## Cu3Au-type MnZn₃ (111) surface, 6.6 Å thin film
PBE results
remark: not the ground state
net magnetic moment μ: 0.92 Bohr magnetons per atom

## hcp Li, W_{Li} defect, substitution level 1/48
PBEsol results
ΔE_sub: 4.41 eV

## Ga3NO3 (P63/m)
SevenNet-0 (machine-learned potential) results
formation energy per atom: -1.43 eV per atom

## InGaPAs (R3m), Si_{Ga} defect, substitution level 1/7
PBE results
calculated energy of the lowest unoccupied state relative to the highest occupied state: 0.000 eV

## HfTiSi₂O₈ (I4̄m2)
PBE results
cell length a: 6.514 angstrom
c lattice constant: 5.963 angstrom

## Hf₂SiGeO₈ (Cmmm)
r2SCAN results
electron band mass: 0.44 m0

## r-BN, V_{N}[0] defect, 32-atom supercell
HSE06 results
calculated largest Eg near the Fermi energy: 2.844 eV
calculated energy of the lowest unoccupied state relative to the highest occupied state: 0.406 eV
largest single-site spin moment (m_max): 0.096 μ_B
measured: undoped BN (3-layer polytype, R3m): optical gap = 5.95 eV (8 K, micro-photoluminescence)

## Ga₂NP (112̄0) surface (R3m), 5.3 Å thin film
PBEsol results
EA: 4.53 eV